DFT results

We ran r²SCAN+D4 on hexagonal Al4SbPS3 (space group P-6m2) and found that its atomic volume is 20 Å³ per atom.

When orthorhombic Hf3GeO8 (space group Cmmm) is calculated with MACE-MPA-0 (machine-learned potential), the atomic volume is 11 Å³ per atom.

When β-NiZn (space group Pm-3m) is calculated with DFT (r2SCAN), the near-Fermi-level density of states (DOS, window half-width ≈ 0.2 eV) is 0.540 states/eV per atom and the mean carrier speed at the Fermi energy is 5.220 10⁵ m/s.

When L12 Cu3Ag (space group Pm-3m) (+2% biaxial strain in the (001) plane) is calculated with EAM (force field) (remark: without LO-TO splitting), the maximum zone-center phonon frequency (no LO-TO splitting) is 232 cm^-1.

We ran DFT (PBEsol) on tetragonal CoNiIn2 (space group P4/mmm) and found that its bulk modulus B is 143 GPa.

When kyawthuite (bismuth antimonate) is calculated with PBE+D3(BJ), the calculated electronic band gap is 2.8 eV.

When trigonal ScAl3O6 (space group P-3m1) (-3% biaxial strain in the (0001) plane) is calculated with GW (G0W0 from PBE), the calculated direct band gap is 7.031 eV.

When cubic perovskite calcium manganate (at 2.5 GPa) is calculated with WC, the calculated electronic band gap is 0.6 eV. In the lab, CaMnO3 (Pnma) at ambient pressure shows a band gap of 1.55 eV (onset of optical conductivity).

We ran DFT (PBE) on hexagonal Zr2Ni3Ga (space group P63/mmc) and found that its atomic volume is 15 Å³ per atom.

When trigonal NbSiC2 (space group P3m1) is calculated with DFT (r2SCAN), the enthalpy of formation is -0.1 eV per atom.

When monoclinic In7N2P3As2 (space group Cm) (-0.5% biaxial strain in the (010) plane) is calculated with DFT (PBEsol), the maximum first-shell bond length around arsenic is 2.630 Å and the out-of-plane strain ε_⊥ for the (010) orientation is 0.388 %.

When HfRu3 (space group Pm-3m) is calculated with DFT (r2SCAN), the atomic volume is 15 Å³ per atom.

When tetragonal In2AlAs3 (space group I-4m2) is calculated with PBE0@PBE, the calculated electronic band gap is 1.5 eV.

When cubic Ni4TiSiO8 (space group F-43m) (+1.6% uniaxial strain along [001]) is calculated with vdW-DF2, the maximum local spin moment is 1.555 μ_B.

When monoclinic Nb3Cr2N5 (space group C2/m) (+3.6% biaxial strain in the (100) plane) is calculated with DFT (PBEsol), the net magnetization is 0.5 μ_B/atom.

We ran DFT (PBEsol) on MoPb2 (space group P6222) and found that its enthalpy of formation is 0.7 eV per atom.